DFT results

crystal	symmetry	case	experimental value	functional	volume [Å³ per atom]
CuIr4Ta3	Pmmm	-	-	HISS	15
ReSSe	C2/m	-	-	DFT (LDA)	18
strontium peroxide	Cmcm	uniaxial [001] strain of +1.5%	unstrained SrO2 (I4/mmm): volume 13.76 Å³/atom (diffraction)	r2SCAN+D3(BJ)	17
Ti2ZrS3H3Br3	Cm	-	-	DFT (LDA)	15
epsilon-InSe	P-6m2	+1% uniaxial strain along [11-20]	-	r2SCAN+D3(BJ)	30
Cd2ZnAl3La6	Cmmm	-	-	vdW-DF3-opt2	28
Pb2Au2LiNaTe4	P2	uniaxial [100] strain of -2%	-	DFT-HSE06	31
CdGeBi2	I-42d	-	-	DFT-HSE06	35
NbW2TiC2	Pm	-	-	DFT-HSE06	13
AlGaO2	Imm2	-	-	DFT (LDA)	13
wurtzite cadmium selenide	-	biaxial ε∥ = -1%, (11-20) plane	unstrained CdSe (P63mc): volume 28.05 Å³/atom (diffraction)	DFT-PBEsol	28
CuPt2Mo	Pmmm	-	-	PET-OMat-S (machine-learned potential)	15
hexagonal cesium magnesium chloride	-	-	-	PET-OMAD-S+D3(BJ) (machine-learned potential)	26
RuV2	P-3m1	-	-	DFT (LDA)	13
Ru3V	P63/mmc	-	-	DFT-PBEsol	13
geikielite (MgTiO3)	R-3	-	volume 10.25 Å³/atom (diffraction)	vdW-DF-cx	10
Cu2CdSiS2Se2	Fmm2	-	-	DFT (LDA)	20
BiBa4Te2Br	I4/mmm	-	-	PET-OMat-S (machine-learned potential)	44
D022 Ni3V	-	uniaxial [001] strain of -0.8%	unstrained Ni3V (I4/mmm): volume 11.14 Å³/atom (diffraction)	MEAM (force field)	12
ordered Mg0.5Cd0.5Te	P-4m2	biaxial ε∥ = -1.2%, (001) plane	-	AM05	34
KCs2OCl	P4/mmm	-	-	SevenNet-l3i5 (machine-learned potential)	36
gallium	R-3m	external pressure of 2 GPa	Ga (Cmcm) at ambient pressure: volume 18.63 Å³/atom (220 K, diffraction)	DFT-PBEsol	21
Al3V2	C2/m	-	-	optB86b-vdW	14
CoTa4Ge	I422	-	-	vdW-DF3-opt2	16